Computed values

compound	symmetry	case	observed	functional	remark	calculated bandgap energy [eV]
Ca2RuH6	Fm-3m	-	-	RS-DDH	-	4.5
Sn2Ba4SeS7	P1, no. 1	-	-	hybrid DFT (HSE06)	doubtful: the cells may differ in a second way, such as a distortion that only some of them made, so their differences needn't come from the stated change	3.1
3R-CuScO2	-	uniaxially strained by -1.2% along [0001]	unstrained CuScO2 (3-layer polytype, R-3m): optical gap 3.88 eV (powder, UV-vis absorption spectra)	hybrid DFT (HSE06)	-	3.6
LuAlSi2O7	C2	-	-	hybrid DFT (HSE06)	-	6.7
GaTi2C	R-3m, no. 166	-	-	DFT (PBEsol)	-	0.0
Al2IrCu3Ta2	P4mm, no. 99	in the Ta2Ru3IrAl2 lattice	-	HISS	-	0.0
Al3P2As	Imm2	-	-	DFT (PBEsol)	-	1.3
YLaSe4	C2/m, no. 12	-	-	HISS	-	2.8
AgHg2ScSe3S	Cm	on the lattice of AgHg2GaSe3S	-	hybrid DFT (HSE06)	-	1.6
Y6Sb3TeSe2	C2/m, no. 12	-	-	DFT (PBEsol)	-	0.0
RhCaO6I	P312, no. 149	-	-	DFT (PBEsol)	-	1.2
CuScS2	R-3m, no. 166	-	CuScS2 (P3m1): band gap 2.05 eV (powder, diffuse reflection spectroscopy)	HISS+SOC	-	2.8